{"compound": "AgInGa4Te3SSe4", "space_group": "Cm", "method": "r2SCAN meta-GGA", "computed energy gap [eV]": 0.84}
{"compound": "In3AlN4", "space_group": "Pm", "method": "HSE06 hybrid DFT", "computed energy gap [eV]": 1.44}
{"compound": "Ta6CN2", "space_group": "P-31m", "method": "BLYP", "V/N [A^3/atom]": 14.1}
{"compound": "cristobalite-type PNO", "space_group": "I212121", "method": "r2SCAN meta-GGA", "computed energy gap [eV]": 5.81}
{"compound": "GaVO4", "space_group": "Cmcm", "method": "r²SCAN+D3(BJ)", "orientationally averaged effective hole mass (harmonic average) [mₑ]": 1.764}
{"compound": "WC-type NbN", "system": "+3% shear deformation between [11-20] and [1-100]", "method": "r2SCAN meta-GGA", "lowest optical-branch frequency at the BZ center (negative for an imaginary mode) [cm⁻¹]": 516.2}
{"compound": "wolframite InNbO4", "method": "CAM-B3LYP", "V/N [A^3/atom]": 12.1, "lab value": "volume 11.96 Å³/atom (diffraction)"}
{"compound": "RbLiI2O6", "space_group": "Pm", "method": "r²SCAN+rVV10", "orientationally averaged effective hole mass (harmonic average) [mₑ]": 0.698}
{"compound": "Li2PbGeSeS3", "space_group": "Cm", "method": "M06-SX", "computed energy gap [eV]": 3.03}
{"compound": "KAgZn3S2O2", "space_group": "Cm", "method": "SevenNet-0 (machine-learned potential)", "Hill shear modulus [GPa]": 16.08, "Young's modulus E in the Hill approximation [GPa]": 43.83, "highest zone-center phonon frequency of the computed cell [cm⁻¹]": 492.0, "Poisson's ratio (Hill)": 0.363, "aggregate compressional wave velocity V_P [km/s]": 4.017, "polycrystalline shear wave velocity [km/s]": 1.865}
{"compound": "CuAlCOCl4", "space_group": "P-1", "system": "-0.5% axial strain in the [100] direction", "method": "DFT-LDA", "V/N [A^3/atom]": 21.0, "lab value": "unstrained CuAlCOCl4 (P-1): volume 24.41 Å³/atom (298 K, diffraction)"}
{"compound": "B3PAsSb", "space_group": "P3m1", "method": "N12", "compression modulus [GPa]": 133}